AsRhTi in No. 62, interstitial hydrogen | r2SCAN meta-GGA | change in the cell's net magnetic moment due to a single hydrogen interstitial: 0.00 Bohr magnetons
Ba$_{4}$O$_{6}$Sn in No. 167 | HSEsol | E$_{form}$: -2.5 eV per atom
HgMgO$_{2}$ in No. 166, lithium on the magnesium site | r2SCAN+rVV10, against HSE06's band edges | depth of the impurity acceptor level above the top of the valence band: 0.74 eV | ionization energy of the deepest defect level, measured from the nearer band edge: 0.74 eV
Cu$_{3}$KO$_{6}$Zr$_{2}$ in No. 193, (11-20) surface | r2SCAN meta-GGA | ionisation energy: 4.6 eV
C$_{16}$Hf$_{20}$Sb$_{8}$Tl in No. 164, (0001) surface | r2SCAN+rVV10 | surface formation energy: 0.2 J m⁻²
Na$_{2}$GeO$_{3}$ (sodium germanate) in No. 36 | r2SCAN+rVV10 | average volume per atom: 14 Å^3/atom [lab value: volume 13.83 Å³/atom (diffraction)]
GaS$_{2}$Y$_{3}$ in No. 71, (001) surface | r2SCAN meta-GGA | NH$_{3}$ adsorption energy ΔE$_{ads}$ in the molecular state from r2SCAN: -0.97 eV
LiReO$_{4}$ (lithium perrhenate) in No. 110 | r2SCAN meta-GGA | E$_{form}$: -2.0 eV per atom [lab value: LiReO4 (phase not stated): formation enthalpy -1060.4 kJ/mol (298.15 K)]